At the DFT (r2SCAN) level, La₂RhAuC (lanthanum rhodium gold carbide) (P4/mmm) shows a resistivity times mean free path, ρλ (along c) of 15.53 10⁻¹⁶ Ω m².
At the DFT (r2SCAN) level, Li₂PbF₆ (lithium lead fluoride) (P3̄1m) shows a lattice constant a of 4.991 Å, a lattice constant c of 4.657 Å, a density of 5.537 g/cm³ and a mean distance to the nearest neighbour of 1.998 Å. As measured, it has a = 5.011 Å (293 K, powder X-ray diffraction).
At the BLYP level, the Cr-Fe-Al compound Cr₂FeAl (Pmmm) (remark: doubtful: the run may have ended in a false, metastable or unconverged electronic or spin state) shows a volume of 12.1 Å³ per atom.
According to DFT (r2SCAN), MgMn₂NAs (Cmcm) has a Poisson's ratio (Hill average) of 0.301, a longitudinal speed of sound in a polycrystal of 6.667 km/s, a transverse speed of sound in a polycrystal of 3.560 km/s and an elastic Debye temperature of 515.8 K.